Simulation summary

YPaO₄ in I4₁/amd by HSE06 hybrid DFT -> V/N 12.7 A^3/atom
CsRbLa₂Si₂O₈ in P2₁ by r2SCAN meta-GGA -> V/N 15.0 A^3/atom
Li₂Sr₃Ge₃ in Cmcm by r²SCAN+rVV10 -> V/N 25.0 A^3/atom
Ba₃CaMg₅Bi₆ in Cm by r2SCAN meta-GGA -> V/N 35.4 A^3/atom
PaGe in C2/m, no spin by r2SCAN meta-GGA -> V/N 22.9 A^3/atom
orthorhombic bismuth orthotantalate by r²SCANh -> V/N 13.8 A^3/atom; vs measured: volume = 13.72 Å³/atom (diffraction)
Tl₄RaSe₇ in Pc by r²SCAN+rVV10 -> V/N 31.6 A^3/atom
Sb₂TeSe₂ in Pnma by r²SCAN+rVV10 -> V/N 29.4 A^3/atom; vs measured: Sb2TeSe2 (R3m): volume = 28.79 Å³/atom (diffraction)
MgZr₂N₃ in P-3m1 by r2SCAN meta-GGA -> V/N 11.6 A^3/atom
Be₂SeS in I-42d by r²SCAN+rVV10 -> V/N 15.6 A^3/atom
thallium(I) metaborate in R-3 by r²SCAN+rVV10 -> V/N 15.6 A^3/atom; vs measured: TlBO2 (P41): volume = 15.91 Å³/atom (diffraction)
Rb₂Ba₂FeNb₃O₁₂ in R3m by r²SCAN+U -> V/N 13.5 A^3/atom
Tb₂ReC₂ in Pnma by r2SCAN meta-GGA -> V/N 16.7 A^3/atom
DyTa₄Hg₅ in Cmmm by r2SCAN meta-GGA -> V/N 20.6 A^3/atom
HgCd₃Te₄ in P-43m by r²SCAN+rVV10 -> V/N 34.6 A^3/atom
K₅(O₂)Br₃ in P4/mmm by r²SCAN+rVV10 -> V/N 29.8 A^3/atom